Calculated properties

Formula; Symmetry; Case; Functional; Remark; Result; measured
FeAsP; P2/m; -; r2SCAN; -; cell volume per atom 14 Å³ per atom; -
Sc₃Se₂Br₅; C2/m, no. 12; -; rev-vdW-DF2; -; ΔEf -1.7 eV per atom; -
Sr₂TcO₄; I4/mmm, no. 139; -; r2SCAN; -; "largest atomic magnetic moment 1.47 μB; spontaneous magnetization 0.00 T; E(lowest non-FM order) − E(FM) -320 meV per magnetic atom"; -
LiAl(PO₄)F; P-1, no. 2; -; HSE06; -; calculated bandgap 8.2 eV; -
La2U2O9; P-3m1; -; PBEsol, harmonic; -; "softest optical mode frequency at q = 0 in GGA-PBEsol (negative if unstable) 56 cm^-1; PBEsol wavenumber of the highest mode at q = 0 with no LO-TO correction 737 cm^-1; lowest cell-doubling zone-boundary phonon frequency from PBEsol (imaginary frequencies given as negative) 31 cm^-1; largest imaginary phonon frequency from PBEsol (shown as negative, 0 if none) 0 cm^-1; maximum lattice vibrational frequency at the PBEsol level 789 cm^-1; centroid of the PBEsol phonon density of states 307 cm^-1"; -
K2TeI4; P4/mmm; -; HSE06; -; calculated direct gap Eg^dir 1.68 eV; -
PbU₂O₄Cl₄; C2/m, no. 12; -; r²SCAN+rVV10; -; "largest atomic magnetic moment 0.88 μB; spontaneous magnetization 0.00 T; E(lowest non-FM order) − E(FM) -13 meV per magnetic atom"; -
BaPtSi₃; I4mm, no. 107; -; r²SCAN+rVV10; -; ΔEf -0.7 eV per atom; -
LiNbO3-type FeScO3; R3c; -; PBE; -; net magnetization 0.0 Bohr magnetons per atom; -
SmMgSn₂; P4/mmm, no. 123; -; the Hubbard-I limit (on PBEsol, with multiplets scaled to measurement); -; "energy of the unoccupied 4f level above the Fermi level 0.79 eV; Ln valence from DFT+Hubbard-I 3"; -
CsMoCl₄; Amm2, no. 38; -; r²SCAN+U; -; net magnetization 0.0 Bohr magnetons per atom; -
Cd3GaSb3; C2221; -; r²SCAN+rVV10; -; ΔEf 0.1 eV per atom; -
KCr₂Si₂O₈; Cm, no. 8; -; r2SCAN; -; calculated bandgap 0.6 eV; -
rock-salt InAs; -; -; PBE; -; ΔEf 0.0 eV per atom; InAs (ZnS type, F-43m): formation enthalpy = -57.7 kJ/mol (298 K)
K₂ReBr₂Cl₄; I4/m, no. 87; -; r²SCAN+rVV10; -; "density 3.84 g/cm^3; decomposition energy (negative if stable) 0 meV/atom; E_coh 3.49 eV per atom"; -
D88 V₅Si₃; -; -; r2SCAN; -; cell volume per atom 13 Å³ per atom; V5Si3 (I4/mcm): volume = 13.21 Å³/atom (diffraction)
ErCo₂B₂; P-1, no. 2; -; PBE; -; cell volume per atom 12 Å³ per atom; -
Ce₂W₉O₂₇; Cmmm, no. 65; -; r2SCAN; -; cell volume per atom 14 Å³ per atom; -
Th₇Ru₃; P6₃mc, no. 186; -; r2SCAN; -; net magnetization 0.0 Bohr magnetons per atom; -
Hg₂Mn₂OF₆; Fd-3m, no. 227; -; r2SCAN; -; ΔEf -2.1 eV per atom; -
RbNa₂ScF₆; R3c, no. 161; -; HSE06; -; calculated direct gap Eg^dir 8.71 eV; -
YFeB₄; Pbam, no. 55; -; r2SCAN; the magnetic order is undecided; net magnetization 0.2 Bohr magnetons per atom; -
Hf₃Ta₂Ga₄; P6₃/mcm, no. 193; -; r2SCAN; -; ΔEf -0.5 eV per atom; -
Na₄Hg₃O₄; P4/mmm, no. 123; -; r²SCAN+rVV10; -; cell volume per atom 16 Å³ per atom; -
CuSi₂O₅; Cmc2₁, no. 36; species: H2O; r²SCAN+rVV10; -; "energy release (−ΔE) on reactive uptake of H₂O 0.71 eV per molecule; first-step H₂O uptake by mass 0.0 %"; -
Sr₂FeTiO₆; Fm-3m, no. 225; -; r²SCAN+U; -; cell volume per atom 12 Å³ per atom; -
Ca9Mn7Tc16O48; R3; -; r2SCAN; -; net magnetization 0.4 Bohr magnetons per atom; -
NaHP₂O₆; Cc, no. 9; -; r²SCAN, of the electrons alone; -; "refractive index 1.474; optical birefringence 0.093"; -
Ti2MoAu; Fm-3m; -; r2SCAN; -; net magnetization 0.0 Bohr magnetons per atom; -
RbVO₃; P4mm, no. 99; -; r²SCAN+rVV10; -; net magnetization 0.0 Bohr magnetons per atom; -
Sb₂O₅; C2/c, no. 15; -; r²SCANh; -; ΔEf -1.4 eV per atom; formation enthalpy = -971.9 kJ/mol (298 K)
CoSbF₆; R-3, no. 148; -; r²SCAN+U; -; cell volume per atom 14 Å³ per atom; -